Simulation summary

Task: estimate the PET-OMat-S+D3(BJ) (machine-learned potential) result for rhombohedral Cd2SeTe in R3m (+1.2% biaxial strain in the (0001) plane).
Answer: volume 32.1 A^3/atom

Q: What does MACE-MPA-0 (machine-learned potential) give for Sr2HfTaO6 in P4/mmm?
A: The volume is 13.8 A^3/atom.

Task: estimate the PET-OMAD-S (machine-learned potential) result for Hg2Zn3S4Se in R3m.
Answer: volume 22.2 A^3/atom

Q: What does PBEsol+U give for tetragonal SnTiCa2O6 in P4/mmm (remark: doubtful)?
A: The hole conductivity effective mass (directional harmonic mean) is 1.157 m_0.

Q: What does DFT-PBEsol give for HfTi2N3 in P-3m1 (-1.6% biaxial strain in the (11-20) plane)?
A: The volume is 9.8 A^3/atom.

Task: estimate the r²SCAN+rVV10+SOC result for tetragonal Cd3ZnSe4 in I-42m (-2.4% uniaxial strain along [110], other dimensions held).
Answer: computed band-gap energy 0.92 eV

Task: estimate the mBJ result for orthorhombic NaOH (sodium hydroxide) in Pbcm.
Answer: computed band-gap energy 6.80 eV

Q: What does HSEsol give for an atomically thin sheet of Bi (bismuth) (remark: doubtful: the k-points may have missed a band edge, or a crossing of bands)?
A: The E_vac − E_CBM is 3.41 eV.

Task: estimate the DFT (LDA) result for SnGe in I-4m2.
Answer: volume 22.6 A^3/atom

Q: What does PET-MAD-S 1.6 (machine-learned potential) give for tetragonal In2AsSb in P-4m2 (on the lattice of In2PSb) (remark: without LO-TO splitting)?
A: The highest phonon wavenumber at q = 0 (without LO–TO splitting) is 215 cm⁻¹.

Measurements on Ge3N4 (Fd-3m) find a refractive index of 2.4 (Brillouin scattering combined with laser ultrasonics).
Task: estimate the DFT-PBE result for cubic spinel germanium nitride.
Answer: lowest optical phonon frequency at Γ (imaginary shown as negative) 144.4 cm⁻¹, mean clamped-ion dielectric constant 7.058, static refractive index n(0) averaged over directions 2.657 and optical anisotropy Δn (ne − no) 0.000

Q: What does DFT-r2SCAN give for rhombohedral In2ScYN4 in R-3m (-4.5% uniaxial strain along [11-20])?
A: The unit-cell parameter a is 3.338 Å, the unit-cell edge length c is 32.11 Å, the mass density is 6.959 g/cm3, the average distance from each atom to its closest neighbor is 2.275 Å, the shortest In–X distance (X in the first shell) is 2.290 Å and the longest In–neighbour distance in the first coordination sphere is 2.421 Å.

Q: What does DFT-r2SCAN give for Ni4TiSi3 in R3?
A: The D(E) averaged from about 0.2 eV below to about 0.2 eV above EF is 0.627 states/eV per atom.

Task: estimate the DFT-PBE result for Cs2PdAuF6 in Fm-3m.
Answer: mass density 6.212 g/cm3, average distance from each atom to its closest neighbor 2.362 Å, unit-cell parameter a 9.006 Å and mean distance d_avg of the 6 nearest atoms from the Au site 2.379 Å

Task: estimate the MACE-MPA-0 (machine-learned potential) result for monoclinic Cr2Ti3N5 in C2/m (remark: without LO-TO splitting).
Answer: highest phonon wavenumber at q = 0 (without LO–TO splitting) 490 cm⁻¹

Measurements on LaNbO4 (C2/c) find a bulk modulus of 111 GPa (high-pressure study to 3.3 GPa).
Q: What does DFT-r2SCAN give for LaNbO4 in P2/c (on the lattice of YNbO4)?
A: The bulk modulus B is 228 GPa.

Q: What does DFT-r2SCAN give for ScYAl2O6 in P-3m1 (+1.6% biaxial strain in the (11-20) plane)?
A: The computed minimum direct energy gap is 4.849 eV.

Task: estimate the DFT-r2SCAN result for orthorhombic MoTiN2 in Pmm2.
Answer: θD^el 892.3 K

Task: estimate the MACE-MPA-0 (machine-learned potential) result for rhombohedral Al2GaIn4Sb7 in R3m.
Answer: volume 33.4 A^3/atom

Q: What does DFT-PBEsol give for trigonal AlGaN2 in P3m1 (+3% biaxial strain in the (0001) plane)?
A: The unit-cell parameter a is 3.241 Å, the unit-cell edge length c is 15.03 Å, the mass density is 4.543 g/cm3, the average distance from each atom to its closest neighbor is 1.932 Å, the shortest Ga–X distance (X in the first shell) is 1.964 Å and the longest Ga–neighbour distance in the first coordination sphere is 1.971 Å.

Q: What does MACE-MPA-0 (machine-learned potential) give for rhombohedral IrRu5 in R32?
A: The Voigt–Reuss–Hill shear modulus is 224.2 GPa, the modulus of elasticity (Hill average) is 561.3 GPa, the elastic tensor component C11 is 719.4 GPa, the elastic tensor component C12 is 219.6 GPa, the elastic tensor component C13 is 212.4 GPa and the elastic tensor component C33 is 667.8 GPa.

Task: estimate the revTPSS result for rhombohedral GaAlNd2O6 in R-3.
Answer: largest on-site spin moment 2.787 Bohr magnetons

Task: estimate the r²SCAN+D4 result for In2O in Pn-3m.
Answer: D(E) averaged from about 0.2 eV below to about 0.2 eV above EF 0.405 states/eV per atom, elastic tensor component C11 90.33 GPa, elastic tensor component C12 52.15 GPa and elastic tensor component C44 -6.27 GPa

Task: estimate the DFT-PBE result for LiAu2Sb2 in I4/mmm.
Answer: volume 25.7 A^3/atom

Q: What does DFT-PBE give for monoclinic MoW3 in P2/m (+1.5% shear strain between [001] and [010])?
A: The elastic strain energy is 1.603 meV atom⁻¹ and the shearing stress is 2.078 GPa.

Q: What does HSE06@PBE give for an atomically thin sheet of GaIn2Sb3Se9 (remark: doubtful)?
A: The E_vac − E_CBM is 4.24 eV.

Task: estimate the DFT-PBE result for WMo3N2 in Imm2 (remark: doubtful: it includes the strain energy of another functional's geometry).
Answer: energy relative to the Pmm2 ordering -10.58 meV atom⁻¹

Q: What does DFT-PBE give for monoclinic NiPtIr2Si4 in Pm?
A: The volume is 14.3 A^3/atom.

Task: estimate the DFT-PBEsol result for trigonal Sn3SiC2 in P3m1 (remark: doubtful: it includes the strain energy of another functional's geometry).
Answer: E_form 0.48 eV atom⁻¹

Task: estimate the DFT-PBE result for tetragonal IrW in P4/mmm.
Answer: mass density 20.57 g/cm3, average distance from each atom to its closest neighbor 2.776 Å, unit-cell parameter a 2.776 Å, unit-cell edge length c 3.939 Å and mean distance d_avg of the 12 nearest atoms from the Ir site 2.779 Å

When PbSnO3 (Fd-3m) is measured, the volume is 15.39 Å³/atom (diffraction).
Q: What does DFT-PBE give for cubic perovskite lead metastannate in Pm-3m?
A: The volume is 14.1 A^3/atom.

Q: What does DFT-r2SCAN give for orthorhombic Ga3In2As5 in Imm2 (-0.8% biaxial strain in the (001) plane)?
A: The unit-cell parameter a is 4.093 Å, the lattice parameter b is 20.47 Å, the unit-cell edge length c is 5.902 Å, the mass density is 5.464 g/cm3, the average distance from each atom to its closest neighbor is 2.486 Å and the shortest Ga–X distance (X in the first shell) is 2.452 Å.